Computed values

Formula, Space group, System, Method, Remark, Result, measured
SnS2, R-3m, "Ta substituting for Sn (site 2 of 2), 1 in 12", rVV10, -, a-axis lattice constant 3.740 angstrom; c-axis length 52.55 angstrom; average bond length at the dopant site (6 nearest neighbors) 2.515 angstrom; change in average atomic volume -0.165 %, -
Sn₂PbBa₃O₉, P-3m1, -, r²SCAN, -, a-axis lattice constant 5.914 angstrom; c-axis length 7.248 angstrom, -
CsCl-type RuTi, -, "Pb incorporated on the Ru sublattice, 12.5% Pb doping", r²SCAN, -, a-axis lattice constant 3.112 angstrom; average bond length at the dopant site (8 nearest neighbors) 2.779 angstrom; change in average atomic volume 4.526 %, -
ReSrO₃, C2/m, "vanadium incorporated on the Re sublattice, 1 out of 6", HSE06, -, a-axis lattice constant 12.68 angstrom; lattice parameter b 5.745 angstrom; c-axis length 4.291 angstrom; average bond length at the dopant site (5 nearest neighbors) 1.962 angstrom; change in average atomic volume -0.514 %, -
Au₇Pd₄, P-1, -, r²SCAN, -, a-axis lattice constant 4.945 angstrom; lattice parameter b 4.966 angstrom; c-axis length 7.578 angstrom; mass density 16.43 g cm⁻³; mean nearest-neighbor separation 2.837 angstrom; minimum interatomic distance 2.818 angstrom, -
double perovskite WMnCa₂O₆, -, "Mo incorporated on the W sublattice, 1 out of 4", r²SCAN, not the ground state, a-axis lattice constant 5.427 angstrom; lattice parameter b 5.647 angstrom; c-axis length 9.450 angstrom; average bond length at the dopant site (6 nearest neighbors) 1.932 angstrom; change in average atomic volume -0.364 %, -
NbBiO₄, P-1, "Sr incorporated on the Bi sublattice (6-fold site), 1 out of 4", HSE06, -, a-axis lattice constant 5.568 angstrom; lattice parameter b 7.779 angstrom; c-axis length 7.757 angstrom; average bond length at the dopant site (6 nearest neighbors) 2.587 angstrom; change in average atomic volume -0.977 %, -
Al₂MgO₄ spinel, -, "Mo incorporated on the Mg sublattice, 1 out of 8", r²SCAN, -, a-axis lattice constant 8.129 angstrom, -
VNbO₅, P2₁/m, "Ta incorporated on the vanadium sublattice, 25% Ta doping", HSE06, -, a-axis lattice constant 4.016 angstrom; lattice parameter b 3.723 angstrom; c-axis length 12.39 angstrom; average bond length at the dopant site (5 nearest neighbors) 1.938 angstrom; change in average atomic volume 0.997 %, -
V₂NbTaO₆, R3, "Ti incorporated on the vanadium sublattice (site 1 of 2), 1 out of 8", r²SCAN, doubtful, a-axis lattice constant 5.126 angstrom; c-axis length 14.67 angstrom; average bond length at the dopant site (6 nearest neighbors) 2.062 angstrom; change in average atomic volume 0.327 %, -
ScPSe, P4/nmm, "As substituting for P, 6.25% As", PBEsol, -, a-axis lattice constant 3.563 angstrom; c-axis length 8.260 angstrom; change in average atomic volume 0.300 %, -
CdSiP₂, I-42d, "Zn incorporated on the Si sublattice, 1 out of 8", r²SCAN, -, a-axis lattice constant 5.658 angstrom; c-axis length 10.70 angstrom; average bond length at the dopant site (4 nearest neighbors) 2.348 angstrom; change in average atomic volume 0.770 %, -
GaAlInNAs₂, P1, -, PBEsol, -, a-axis lattice constant 3.790 angstrom; lattice parameter b 5.351 angstrom; c-axis length 6.628 angstrom; mass density 5.285 g cm⁻³; mean nearest-neighbor separation 2.155 angstrom; avg. NN distance (Al) 1.873 angstrom, -
ordered Hg₀.₂₅Zn₀.₇₅Se, Pmn2₁, "Cl incorporated on the Se sublattice (site 1 of 3), 1 out of 16", r²SCAN, -, a-axis lattice constant 8.193 angstrom; lattice parameter b 7.076 angstrom; c-axis length 6.770 angstrom; average bond length at the dopant site (4 nearest neighbors) 2.674 angstrom; change in average atomic volume 1.139 %, -
GaIn₂BAs₄, Pm, "Te incorporated on the As sublattice (site 7 of 8), 1 out of 16", r²SCAN, -, a-axis lattice constant 7.050 angstrom; lattice parameter b 4.044 angstrom; c-axis length 13.38 angstrom; average bond length at the dopant site (4 nearest neighbors) 2.809 angstrom; change in average atomic volume 2.289 %, -
Al₂HgSe₂Te₂, C2, -, HSE06, -, a-axis lattice constant 8.398 angstrom; lattice parameter b 11.27 angstrom; c-axis length 6.009 angstrom; mass density 5.362 g cm⁻³; mean nearest-neighbor separation 2.517 angstrom; mean separation ⟨d⟩ between aluminum and its 4 closest neighbors 2.515 angstrom, -
Ag₄ScY, P4/mmm, -, r²SCAN, -, a-axis lattice constant 3.617 angstrom; c-axis length 9.114 angstrom; mass density 7.871 g cm⁻³; mean nearest-neighbor separation 2.933 angstrom; minimum interatomic distance 2.907 angstrom, -
BiNb₃, Pm-3n, -, r²SCAN, -, a-axis lattice constant 5.351 angstrom, a = 5.32 Å (powder)
CuRu₂NbTa₂, P4mm, -, r²SCAN, -, a-axis lattice constant 3.046 angstrom; c-axis length 10.07 angstrom; mass density 12.80 g cm⁻³; mean nearest-neighbor separation 2.694 angstrom; minimum interatomic distance 2.652 angstrom, -
ZnTe, F-43m, "vanadium incorporated on the Zn sublattice, 12.5% V doping", r²SCAN, -, a-axis lattice constant 6.138 angstrom; average bond length at the dopant site (4 nearest neighbors) 2.683 angstrom; change in average atomic volume 1.217 %, -
NiRh₂Ru₇, P3m1, -, PBEsol, -, a-axis lattice constant 2.682 angstrom; c-axis length 21.07 angstrom, -
SrCoAsO6, P312, -, HSE06, -, a-axis lattice constant 4.857 angstrom; c-axis length 5.411 angstrom; mass density 4.769 g cm⁻³; mean nearest-neighbor separation 1.897 angstrom; minimum interatomic distance 1.817 angstrom, -
GaIn₅TeSe₅, P3m1, "Al incorporated on the Ga sublattice, 1 out of 4", r2SCAN+D3(BJ), -, a-axis lattice constant 4.029 angstrom; c-axis length 25.31 angstrom; average bond length at the dopant site (4 nearest neighbors) 2.540 angstrom; change in average atomic volume 0.065 %, -
MgCaLi₂Cl₆, R3, "Zn incorporated on the Mg sublattice, 1 out of 4", r²SCAN, -, a-axis lattice constant 6.470 angstrom; c-axis length 17.83 angstrom; average bond length at the dopant site (6 nearest neighbors) 2.484 angstrom; change in average atomic volume -0.460 %, -
hcp Rh, P6₃/mmc, -, PBEsol, -, a-axis lattice constant 2.696 angstrom; c-axis length 4.344 angstrom, -
Ir₃Ba₂O₈, C2/m, "Cl incorporated on the O sublattice (site 2 of 3), 1 out of 16", r²SCAN, -, a-axis lattice constant 12.21 angstrom; lattice parameter b 6.546 angstrom; c-axis length 5.461 angstrom; average bond length at the dopant site (2 nearest neighbors) 2.358 angstrom; change in average atomic volume 2.649 %, -
AlGaIn₄As₆, Pm, -, r²SCAN, -, a-axis lattice constant 7.298 angstrom; lattice parameter b 4.219 angstrom; c-axis length 10.35 angstrom, -
BiO₂, C2/c, -, r²SCAN, -, a-axis lattice constant 12.42 angstrom; lattice parameter b 5.164 angstrom; c-axis length 5.605 angstrom, "a = 12.367, b = 5.118, c = 5.567 Å (powder diffraction, on the paper's own axes)"
Al₇P₆Sb, R3, -, r²SCAN, -, a-axis lattice constant 10.42 angstrom; c-axis length 9.652 angstrom, -
Cd₄Mg₄S₂AsTe₅, C2, dopants far apart, r²SCAN, -, a-axis lattice constant 12.72 angstrom; lattice parameter b 12.70 angstrom; c-axis length 13.69 angstrom; minimum distance between the two arsenic atoms 7.556 angstrom, -
WUB₄, Cmmm, -, PBEsol, -, a-axis lattice constant 7.313 angstrom; lattice parameter b 9.327 angstrom; c-axis length 3.605 angstrom; mass density 12.56 g cm⁻³; mean nearest-neighbor separation 1.983 angstrom; mean separation ⟨d⟩ between uranium and its 18 closest neighbors 2.798 angstrom, -
Ge₃Se₂Te, P3m1, "P incorporated on the Se sublattice (site 2 of 2), 1 out of 8", r2SCAN+rVV10, -, a-axis lattice constant 3.940 angstrom; c-axis length 10.63 angstrom; average bond length at the dopant site (3 nearest neighbors) 2.482 angstrom; change in average atomic volume -2.455 %, -